DFT-PBEsol run on monoclinic Se (space group C2/m, #12), 1.5 GPa finished: mean atomic volume = 21.4 Å³ per atom; vs observed: Se (P21/c) at ambient pressure: volume = 28.47 Å³/atom (173 K, diffraction)
GFN1-xTB (tight binding) run on rhombohedral In5Ga2PAs6 (space group R3m, #160), -0.75% biaxial strain parallel to (0001) finished: mean atomic volume = 25.9 Å³ per atom
DFT-PBEsol run on coesite (SiO2) finished: mean atomic volume = 11.7 Å³ per atom; vs observed: volume = 11.39 Å³/atom (diffraction)
EAM (force field) run on B2 CuZr, -1% biaxial strain parallel to (111) finished: mean atomic volume = 16.5 Å³ per atom